Calculated properties

1. Fe1 Hf1 O6 Sr2 in Fm3̄m, biaxially strained by +0.8% in the (001) plane: GGA-PBEsol calculated band gap 0.00 eV
2. Ag1 Ni2 Sn1 in Fm3̄m, -3% uniaxial strain parallel to [111]: MS2 calculated band gap 0.00 eV
3. Si2CGe in P-4m2: LDA (VWN) calculated band gap 0.00 eV
4. strontium lanthanum gallate in I4mm, biaxially strained by -1.5% in the (100) plane: GGA-PBE calculated band gap 3.36 eV
5. Cs3 Nb2 O9 Ta1 in P4mm: HSE06@PBE calculated band gap 3.55 eV
6. Ge6 Si5 Sn1 in P3m1, biaxially strained by +1.5% in the (0001) plane: r2SCAN meta-GGA calculated band gap 0.00 eV
7. Ge1 O6 Si2 in C2, +0.8% uniaxial strain parallel to [100]: HSE03 calculated band gap 6.37 eV
8. Br4 Cs6 O1 in R3̄c, (0001) biaxial strain, ε∥ = +1.6%, ε⊥ = 0: HSE06+D3(BJ) calculated band gap 2.85 eV
9. Br4 Cu1 Ga1, atomically thin sheet, under an in-plane biaxial strain of +1%: GGA-PBEsol calculated band gap 0.48 eV
10. indium monosulfide in C2/m: GW (G0W0@PBE) calculated band gap 1.31 eV [observed: InS (orthorhombic, Pnnm): band gap = 2.11 eV (single crystal, 10 K, optical absorption)]
11. SrCuGaP2 in I-4m2: TPSS (remark: doubtful: so small a gap may close between the k-points) calculated band gap 0.06 eV
12. Ag1 Bi1 Li2 in P4/mmm, ordered, space group P4/mmm, 67% unlike pairs: vdW-DF-C09 calculated band gap 0.00 eV
13. SnSiO4 in P63mc: HSE03 calculated band gap 4.34 eV
14. ordered ZnS₀.₅Te₀.₅ in P3m1: GW (G0W0@PBE) calculated band gap 1.14 eV [observed: ZnS0.5Te0.5 (alloy): band gap = 2.36 eV]
15. CrB in Cmcm: GGA-PBEsol calculated band gap 0.00 eV [observed: band gap = 0 eV (orthorhombic, Bf type, metallic, no gap)]
16. Hf3ZrO8 in Amm2, +3% uniaxial strain along [001]: HSE06@PBE calculated band gap 6.45 eV